Q: What does rev-vdW-DF2 give for fluorite-type platinum dialuminide in #225 (-2.4% uniaxial strain parallel to [111])?
A: The mean atomic volume is 17.3 Å³/atom.
As measured, unstrained PtAl2 (Fm-3m) has a volume of 17.20 Å³/atom (diffraction).

Q: What does r2SCAN+D3(BJ) give for magnesium telluride in #129?
A: The mean atomic volume is 31.1 Å³/atom.
As measured, MgTe (P63mc) has a volume of 32.42 Å³/atom (diffraction).

Q: What does HSE06 give for Cu₂GeS₂Te in #44 (-2% uniaxial strain parallel to [010])?
A: The mean atomic volume is 21.1 Å³/atom.

Q: What does PBEsol give for MgSn₃Se₄ in #65?
A: The mean atomic volume is 25.0 Å³/atom.

Task: estimate the PBEsol result for YCoH₆ in #166.
Answer: mean atomic volume 7.0 Å³/atom

Task: estimate the r2SCAN result for Ra₂ZrTiO₆ in #225.
Answer: mean atomic volume 14.2 Å³/atom

Q: What does r2SCAN give for BaNiPF in #129 (under biaxial strain of +0.8% in the (001) plane)?
A: The mean atomic volume is 18.9 Å³/atom.

Q: What does r2SCAN give for ordered Si₀.₅Sn₀.₂₅Ge₀.₂₅ in #9 (-1% uniaxial strain parallel to [001])?
A: The mean atomic volume is 23.8 Å³/atom.

Q: What does HISS give for CuPt-type PdAg?
A: The mean atomic volume is 16.4 Å³/atom.

Q: What does vdW-DF-cx give for barium hexafluorosilicate in #225 (under biaxial strain of +3% in the (001) plane)?
A: The mean atomic volume is 20.9 Å³/atom.
Experiment gives unstrained BaSiF6 (R-3m) a volume of 13.08 Å³/atom (diffraction).

Task: estimate the r2SCAN+rVV10 result for CaV₂Ga₄ in #139.
Answer: mean atomic volume 16.1 Å³/atom

Q: What does SevenNet-l3i5 (machine-learned potential) give for CaY₂Al₉ in #166?
A: The mean atomic volume is 20.2 Å³/atom.